DFT results

[optB86b-vdW] HfNbSe4 [C2/m]: calculated energy gap = 0.00 eV
[PBE+D3(BJ)] WSSe [P-3m1]: volume per atom = 18.6 Å³/atom
[r²SCAN] InAl2BP4 [P3m1, trigonal], uniaxially strained by +0.75% along [0001] (remark: without LO-TO splitting): highest-frequency Γ mode without LO–TO splitting = 687 cm⁻¹
[LAK] ScInN2 [P4/mmm, tetragonal]: E_f = -0.98 eV/atom
[PBE] Al3AsSb2 [P3m1, trigonal]: direction-averaged hole mass mh (harmonic mean) = 0.166 m₀, GH = 31.24 GPa, Hill Young's modulus EH = 78.47 GPa, elastic stiffness constant C11 = 99.41 GPa, elastic stiffness constant C12 = 32.04 GPa
[PBE] Cs2NaInCl6 [Fm-3m, cubic], -0.8% equibiaxial strain in (001): calculated Eg^dir = 3.210 eV [lab value: unstrained Cs2NaInCl6 (Fm-3m): optical gap 4.9 eV (powder, UV-vis absorption)]
[PBEsol] ScGa2AlO6 [P4/mmm, tetragonal], 3 GPa: N(E) within ~0.2 eV of EF = 0.599 states/eV per atom
[rigid-ion Morse (force field)] CaSrTi2O6 [Amm2] (remark: doubtful): volume per atom = 11.7 Å³/atom
[PBEsol] CuTe2Cl, two-dimensional (2D) nanosheet: ionization energy = 5.07 eV
[PBE] Pd2Ni3 [C2/m], no spin: energy with respect to the ferromagnetically initialized state = 81.86 meV per Ni atom
[r²SCAN] Fe3V2CrO8 [R-3m, rhombohedral]: maximum local spin moment = 3.740 μB
[optB86b-vdW] TiTaNb2N4 [P4/mmm], at 4.5 GPa: volume per atom = 10.4 Å³/atom